Within GGA-PBE, AlInSc2N4 in Cmmm, no. 65 (under uniaxial strain of -1% in the [100] direction) is found to have a hole eff. mass (directional harmonic avg.) of 0.311 m₀, a ΔE vs. the undeformed cell of 1.305 meV atom⁻¹ and a σ_uniaxial (tensile > 0) of -3.592 GPa.

RuBiO3 in R3m, no. 160 was studied in GGA-PBEsol, where its volume equals 12.5 Å3/atom.

HfZr2Ta2N5 in R-3m was studied in PET-MAD-S 1.6 (machine-learned potential), where its single-crystal elastic constant C44 equals 171.2 GPa, its Poisson's ratio (Hill) equals 0.300, its aggregate compressional wave velocity VP equals 5.809 km s⁻¹, its S-wave velocity of the polycrystalline material equals 3.103 km s⁻¹ and its Debye temperature from elastic wave velocities equals 458.0 K.

Within GGA-PBE, an ultrathin sheet of indium(III) chloride is found to have a CBM depth below vacuum of 4.41 eV.

tetragonal hafnium dioxide (under biaxial strain of -2% in the (110) plane) was studied in WC, where its wavenumber of the lowest-lying optical phonon at the Brillouin zone centre (negative if imaginary) equals 107.7 cm⁻¹.

Within r²SCAN, V2Ta3N5 in Amm2, no. 38 is found to have a calculated band-gap energy of 0.00 eV.

WSSe in P-6m2, no. 187 was studied in PET-OMAD-S (machine-learned potential) (remark: doubtful: it includes the strain energy of another functional's geometry), where its relative energy E_rel (reference: P3m1 ordering) equals 1.530 meV atom⁻¹.

A sheet of GeAsSe (+3% biaxial strain in its plane) was studied in r²SCAN, where its wavenumber of the lowest-lying optical phonon at the Brillouin zone centre (negative if imaginary) equals 34.41 cm⁻¹.

tetragonal tungstic oxide in P4/ncc, no. 130 was studied in GGA-PBEsol (remark: doubtful), where its electron effective mass equals 0.26 m₀. In experiments on WO3 (P21/c), the electron mass is 0.9 m_e (298 K, approximate value).

Within r²SCAN, Hg5S4Se in Cm, no. 8 is found to have a volume of 26.8 Å3/atom.

WReS3Te in P3m1 was studied in PBE+D3(BJ), where its E_f equals -0.53 eV/atom.

Within GGA-PBEsol, Ni4Ag5Sn3 in P3m1 (remark: doubtful: the average over energy may be far from the value at the Fermi level itself, and can even change the other way) is found to have a density of electronic states g(E) within roughly 0.4 eV on either side of the Fermi level of 0.533 states/eV per atom.

Within HSE, AlIn3B2N6 in Cm, no. 8 (constrained to the Ga3AlB2N6 lattice) is found to have a calculated band-gap energy of 2.20 eV.

Within PBE0@PBE, Mo3WS6Se2 in Cm, no. 8 is found to have a calculated band-gap energy of 2.00 eV.

Ni7Ge2Si2 in P3m1, no. 156 was studied in r²SCAN, where its volume equals 11.7 Å3/atom.

Within PBEsol+D3, trigonal Te in P3121 (+0.5% biaxial strain in the (10-10) plane) is found to have a ΔE vs. the undeformed cell of 0.333 meV atom⁻¹ and a mean in-plane normal stress in the tension-positive convention of 0.296 GPa.

K2Ge2Se5 in P21/m (+6.75% shear strain between [001] and [010]) was studied in GGA-PBE (remark: doubtful: the k-points may have missed a band edge, or a crossing of bands), where its calculated band-gap energy equals 1.78 eV.

Sr5Si3 in I4/mcm, no. 140 was studied in PET-OMat-S (machine-learned potential), where its volume equals 32.5 Å3/atom. As measured, it has a volume of 32.17 Å³/atom (298 K, diffraction).

TaIrCoAl in P4mm was studied in GGA-PBEsol, where its density of electronic states g(E) within roughly 0.2 eV on either side of the Fermi level equals 0.613 states/eV per atom, its mean Fermi speed equals 4.472 10⁵ m/s, its Voigt–Reuss–Hill shear modulus equals 115.0 GPa, its Young's modulus E in the Hill approximation equals 298.0 GPa, its single-crystal elastic constant C11 equals 399.5 GPa and its single-crystal elastic constant C12 equals 149.9 GPa.

Within GGA-PBEsol, Ge2Sb2S5 in Cm, no. 8 (under biaxial strain of +2% in the (001) plane) is found to have a ΔE vs. the undeformed cell of 5.546 meV atom⁻¹ and a mean in-plane normal stress in the tension-positive convention of 1.928 GPa.

Within PBE+D3(BJ), TiTa2Hf2Se10 in P3m1, no. 156 (ε_biax = +1.5% in the (0001) plane, all other strains zero) is found to have an average nearest-neighbor distance of 2.624 Å, a d_min(Ta–first shell) of 2.626 Å and a distance from tantalum to the furthest atom in its first coordination sphere of 2.628 Å.

Within PBE+D3(BJ), MoWSe2Te2 in P3m1, no. 156 (under 4.5 GPa) is found to have a volume strain εV of -6.561 %.

Within GGA-PBE, MnFePtNi5 in Amm2 is found to have a unit-cell parameter a of 3.618 Å, a b lattice parameter of 7.272 Å, a unit cell dimension c of 7.278 Å, a crystal density of 10.39 g/cm3 and an average nearest-neighbor distance of 2.507 Å.

Li2CoTiO4 in P1 (P1 order) was studied in HSE (remark: not the ground state), where its largest atomic spin magnetic moment equals 2.601 μB.

PbO-type iron monotelluride was studied in r2SCAN+rVV10, where its density of electronic states g(E) within roughly 0.2 eV on either side of the Fermi level equals 0.572 states/eV per atom, its mean Fermi speed equals 3.995 10⁵ m/s, its spin polarization around the Fermi energy equals 25.19 % and its largest atomic spin magnetic moment equals 2.585 μB. As measured, FeTe (P4/nmm) has an ordered moment of 2.3 μB (for Fe, approximate).

LN in C2/m, no. 12 (under biaxial strain of -2.25% in the (010) plane) was studied in GGA-PBE, where its unit-cell parameter a equals 4.976 Å, its b lattice parameter equals 9.845 Å, its unit cell dimension c equals 5.038 Å, its crystal density equals 4.035 g/cm3, its average nearest-neighbor distance equals 1.960 Å and its d_min(O–first shell) equals 1.937 Å. Experimentally, unstrained LiNbO3 (R3c) has a density of 4.635 g/cm³ (single crystal, near-stoichiometric composition).

ZnCdS2 in P-4m2, no. 115 (under uniaxial strain of -1% in the [110] direction) was studied in GGA-PBEsol, where its electron effective mass equals 0.15 m₀.

η-AuSn4 in Ccce (+0.8% biaxial strain in the (010) plane) was studied in PET-OMAD-S (machine-learned potential), where its volume equals 24.9 Å3/atom. Measurements on unstrained AuSn4 (Aea2) find a volume of 24.84 Å³/atom (diffraction).

Ru6ZrSrSi4 in P6/mmm, no. 191 was studied in revTPSS, where its density of electronic states g(E) within roughly 0.4 eV on either side of the Fermi level equals 0.836 states/eV per atom.

PbAu2Eu2 in P4/mbm, no. 127 was studied in PBE+U, where its calculated Eg sampled on the k-grid (possibly larger than the full-zone gap, set to 0 when less than 0.1 eV) equals 0.00 eV.

Within GGA-PBEsol, Ca3Zn6As3BiP2 in P31m, no. 157 (under uniaxial strain of +1.6% in the [11-20] direction) is found to have a calculated smallest valence-to-conduction band gap at the same k-point of 0.258 eV.

Within CHGNet 0.3.0 (machine-learned potential), NbInAg2O5 in P4mm, no. 99 is found to have a volume of 15.1 Å3/atom.